According to AM05, Ti2Al3 (P4/m) has an atomic volume of 15.7 Å³/atom. At the r2SCAN level, CsNa2Sb (R3m, No. 160) shows an atomic volume of 43.2 Å³/atom. At the N12 level, barium metaantimonate (Pbam, No. 55) shows an atomic volume of 13.4 Å³/atom. As measured, BaSb2O6 (P-31m) has a volume of 15.59 Å³/atom (294 K, diffraction). At the MS-PBEl level, AlAg2 (I4/mmm) shows an atomic volume of 16.2 Å³/atom. According to PET-MAD-S 1.6 (machine-learned potential), LaInF6 (Fm-3m, No. 225) (+1% isotropic strain within the (001) plane) has an atomic volume of 21.9 Å³/atom. According to LDA, Al3BP3Sb (P3m1, No. 156) (at a pressure of 4 GPa) has an atomic volume of 18.8 Å³/atom. At the PET-OMat-S (machine-learned potential) level, DyRh2PtB (P4/mmm, No. 123) shows an atomic volume of 15.1 Å³/atom. According to LDA, NbS2 (R-3m) (at 0.5 GPa) has an atomic volume of 18.4 Å³/atom.